Calculated properties

formula & symmetry & case & lab value & functional & remark & result \\
\hline
SrBa$_{3}$C$_{8}$ & C2, monoclinic & +5.4% shear strain between [100] and [010] & - & GGA-PBEsol & - & elastic strain energy 5.194 meV per atom; τ 1.397 GPa \\
Ga$_{2}$In$_{3}$P$_{2}$Sb$_{3}$ & C2, monoclinic & -0.8% biaxial strain in the (010) plane & - & evGW@r2SCAN & - & computed lowest direct bandgap 0.915 eV \\
MoNb$_{4}$ & I4/m, tetragonal & +1% biaxial strain in the (001) plane, other dimensions held & - & r²SCAN & - & density of states within about 0.2 eV of the Fermi energy 1.132 states/eV per atom; elastic strain energy 4.321 meV per atom; ⟨σ$_{∥}$⟩ (tension positive) 3.953 GPa \\
Au$_{2}$NaKTe$_{2}$ & Amm2, orthorhombic & - & - & GGA-PBEsol & doubtful: it relaxed to a cell whose proportions differ from the given one's by over 8% & mean atomic volume 32.0 Å3/atom \\
CdNaCsO$_{2}$ & C2/m, monoclinic & - & - & r²SCAN & - & lowest zone-centre optic mode frequency (negative when imaginary) 30.69 1/cm \\
Cu$_{2}$FeCa$_{3}$O$_{6}$ & C2/m, monoclinic & - & - & MS-B86bl & doubtful: it includes the strain energy of another functional's geometry & enthalpy of formation -1.79 eV per atom \\
CrB$_{2}$ & P6$_{3}$/mmc, hexagonal & - & - & rSCAN & - & density of states within about 0.4 eV of the Fermi energy 0.360 states/eV per atom \\
Ga$_{4}$InAgS$_{4}$Se$_{4}$ & P$\bar{4}$2m, tetragonal & - & - & PET-OMAD-S (machine-learned potential) & - & lowest zone-centre optic mode frequency (negative when imaginary) 21.79 1/cm \\
Bi$_{2}$CuNi & P$\bar{3}$m1, trigonal & - & - & PET-OMat-S (machine-learned potential) & - & bulk modulus K 75 GPa \\
Zr$_{2}$HfLi$_{3}$Se$_{6}$ & P$\bar{3}$1m, trigonal & - & - & PET-OMAD-S (machine-learned potential) & - & v$_{t}$ (polycrystal) 2.412 km s⁻¹; elastic Debye temperature θ$_{D}$ 296.5 K \\
SnGe$_{2}$SeTe$_{2}$ & P3m1, trigonal & - & - & r2SCAN+rVV10 & - & lowest zone-centre optic mode frequency (negative when imaginary) 51.62 1/cm \\
Al$_{3}$InP$_{3}$Sb & P3m1, trigonal & - & - & TASK & - & conduction-band effective mass 0.36 mₑ \\
MoWSe$_{2}$S$_{2}$ & P1, triclinic & - & - & rVV10 & - & mean atomic volume 20.0 Å3/atom \\
HgCd$_{4}$SSe$_{4}$ & R3m, rhombohedral & +0.8% biaxial strain in the (0001) plane & - & DFT-LDA & - & mean atomic volume 26.6 Å3/atom \\
scheelite-type MoCaO$_{4}$ & I4$_{1}$/a, tetragonal & -2% biaxial strain in the (001) plane & unstrained MoCaO4 (scheelite, I41/a): highest zone-centre phonon 880 cm⁻¹ (powder, Raman) & GGA-PBEsol & without LO-TO splitting & highest Γ-point phonon frequency 888 1/cm \\
InGa3Te4I4 & P1 & - & - & rVV10 & - & average distance from Ga to its 4 nearest neighbors 2.698 Å \\
Pd$_{3}$Pt & R$\bar{3}$m, rhombohedral & - & - & r²SCAN & - & mean atomic volume 15.0 Å3/atom \\
ScTlFr$_{2}$Cl$_{6}$ & Fm$\bar{3}$m, cubic & - & - & r2SCAN+SOC & - & mean atomic volume 34.1 Å3/atom \\
Sn$_{3}$GaCo$_{4}$ & Pmmm, orthorhombic & - & - & PBEsol+DMFT & - & largest paramagnetic-state d-shell local moment at long times 0.397 Bohr magnetons; maximum instantaneous local moment of a d shell 1.388 Bohr magnetons; QP mass enhancement 1.711 \\
MgCd4Hg3Se8 & P3m1 & - & - & HSE & - & computed energy band gap 0.76 eV \\
In$_{2}$Si$_{2}$O$_{7}$ & C2/m, monoclinic & +1% uniaxial strain along [001] & unstrained In2Si2O7 (C2/m): highest zone-centre phonon 1175 cm⁻¹ (infrared spectroscopy) & SOGGA & without LO-TO splitting & highest Γ-point phonon frequency 1128 1/cm \\
AgCuBa$_{2}$O$_{3}$ & Cm, monoclinic & - & - & GGA-PBEsol & - & average electronic part of the relative permittivity 4.702; long-wavelength refractive index n$_{∞}$ averaged over polarisation directions 2.168 \\
Mg$_{2}$SiSeS$_{3}$ & P1, triclinic & - & - & r²SCAN & without LO-TO splitting & highest Γ-point phonon frequency 519 1/cm \\
RuV$_{2}$Ti & F$\bar{4}$3m, cubic & at 9 GPa & - & mBEEF & - & mean atomic volume 13.2 Å3/atom \\